Simulation summary

- AtCoO₆Sr (space group P312): DFT-PBEsol (remark: doubtful) hole effective mass mh* harmonically averaged over directions 2.566 m₀
- Al₇Ga₅ (space group C2/m), neutral missing gallium atom (next to 8 Al and 4 Ga), 36-atom cell, Al-rich: SCAN+rVV10 (remark: doubtful: it includes the strain energy of another functional's geometry) ΔEf 0.46 eV
- chalcopyrite CdSnP2 (space group I-42d): DD-PBE0 calculated widest band gap in the vicinity of the Fermi level 0.966 eV, calculated energy separation between the highest filled and lowest empty states 0.966 eV [experiment: band gap = 1.17 eV (chalcopyrite, 298 K, direct)]
- (100) As₃B₅Sb₂ surface (space group C2), 11.7 Å film: HISS (remark: doubtful: it includes the strain energy of another functional's geometry) γ_surf 1.99 J/m^2
- Au₆Hf₂Ru (space group C2/m): DFT-PBEsol (remark: without LO-TO splitting) ω_max(Γ) 178 1/cm
- (110) Cu₂MgS₂Se₂Si surface (space group Fmm2), 5.5 Å film: DFT-r2SCAN γ_surf 0.56 J/m^2
- (110) C₃Sc₂W₂ surface (space group C2/m), 9.1 Å film: r²SCAN+SOC DOS within ~0.2 eV of EF 0.534 states/eV per atom
- Ge₂Mg₂Se₃Te (space group Cm): PET-MAD-S 1.6 (machine-learned potential) E_f -0.70 eV atom⁻¹
- Ir₂TaTi (space group P4/mmm), substitutional molybdenum impurity at the tantalum site, 1 in 8: DFT-r2SCAN substitution energy 0.82 eV
- (110) CoPdV₂ surface (space group P4/mmm), 7.4 Å film: DFT-PBEsol γ_surf 2.60 J/m^2
- Sn₂Ta₅V (space group P-4m2): DFT-r2SCAN DOS within ~0.4 eV of EF 1.012 states/eV per atom
- (010) AuSbSe₃Sr surface (space group P2₁/m), 4.0 Å film: rMS-RPBEl (remark: doubtful) DOS within ~0.2 eV of EF 0.195 states/eV per atom
- Ga4Se3S (space group C2/m), sheet, 2 layers: r²SCAN+rVV10 electron affinity 3.80 eV
- Nb₅Ta₂Ti (space group I4/mmm), substitutional vanadium impurity at the titanium site, 1 in 4: DFT-HSE06 DOS within ~0.4 eV of EF 1.224 states/eV per atom
- HfZrCu3 (space group Cmcm), (010) surface, 12.6 Å film: DFT-r2SCAN DOS within ~0.2 eV of EF 0.515 states/eV per atom
- Cu₈Ru (space group I4/mmm): MACE-MPA-0 (machine-learned potential) elastic stiffness c44 88.76 GPa, highest Γ-point phonon frequency of the simulation cell 211.2 1/cm, Poisson's ratio (Hill) 0.339, aggregate compressional wave velocity VP 4.847 km s⁻¹, S-wave velocity of the polycrystalline material 2.394 km s⁻¹, Debye temperature from elastic wave velocities 346.6 K
- CrLi₂NaO₄ (space group I-42m), substitutional strontium impurity at the sodium site, 1 in 4: DFT-r2SCAN total spin moment per cell 5 μB, largest local magnetic moment (spin contribution) 1.077 μB
- AgMg₄Sc₃ (space group P4/mmm), substitutional cadmium impurity at the scandium site (14-fold site), 1 in 12: r²SCAN+D3(BJ)-ATM substitution energy -0.13 eV
- NiWO4 (space group P2/c): vdW-DF (remark: not the ground state) largest local magnetic moment (spin contribution) 1.566 μB [experiment: ordered moment = 2.25 μB (for Ni, by neutron diffraction, on a single crystal)]
- (001) BCuTi surface (space group Cmcm), 6.0 Å film: DFT-HSE06 calculated energy band gap 0.00 eV
- As₂CuY₂ (space group P6₃/mmc): AM05 DOS within ~0.4 eV of EF 0.317 states/eV per atom
- (110) NiPbTh surface (space group F-43m), 9.3 Å film: HSEsol+SOC (remark: doubtful: it includes the strain energy of another functional's geometry) γ_surf 1.47 J/m^2
- (100) MoTaW surface (space group I4mm), 12.7 Å film: DFT-PBEsol calculated energy band gap 0.00 eV
- Cr₅MnRh₆ (space group Cmmm), substitutional vanadium impurity at the chromium site (site 3 of 3), 1 in 15: DFT-PBEsol (remark: not the ground state; doubtful) a-axis lattice constant 3.730 Å, unit-cell edge length b 11.28 Å, c-axis length 7.225 Å, average distance from the dopant site to its 12 nearest neighbors 2.635 Å, relative change in mean atomic volume 0.194 %